DFT results

crystal; symmetry; measured; method; result
Cs2Rb2OAt2; I4/mmm, No. 139; -; SG4; "C33 14.51 GPa; C44 1.35 GPa; Poisson's ratio (Voigt–Reuss–Hill average) 0.307"
GeSi2; I-4m2, No. 119; -; r²SCAN; "C33 154.8 GPa; C44 80.13 GPa; Poisson's ratio (Voigt–Reuss–Hill average) 0.203; Vickers hardness HV from an empirical formula 9.985 GPa; polycrystalline longitudinal elastic wave velocity vl 7.207 km s⁻¹; polycrystalline transverse sound velocity 4.402 km s⁻¹"
TiCuZn; P4mm, No. 99; -; GGA-PBEsol; "C33 161.6 GPa; C44 92.61 GPa; Drude plasma energy ħω_p averaged over directions 5.628 eV; unscreened plasma energy in the basal plane 6.118 eV; c-axis Drude plasma frequency 4.491 eV; (ρλ)_avg over directions 7.189 10⁻¹⁶ Ω m²"
CO2; P43212, No. 96; "CO2 (Pa-3): Poisson's ratio 0.26 (80 K), longitudinal speed of sound 2.9 km/s (80 K, sound velocity measurement by Yamashita and Kato), transverse speed of sound 1.65 km/s (80 K, sound velocity measurement by Yamashita and Kato); CO2 (solid, Pa-3): Debye temperature 140 K (calorimetric, from low-temperature heat capacity)"; GGA-PBEsol; "C33 215.3 GPa; C44 194.1 GPa; Poisson's ratio (Voigt–Reuss–Hill average) 0.112; polycrystalline longitudinal elastic wave velocity vl 9.899 km s⁻¹; polycrystalline transverse sound velocity 6.542 km s⁻¹; Debye temperature derived from elastic moduli 1086 K"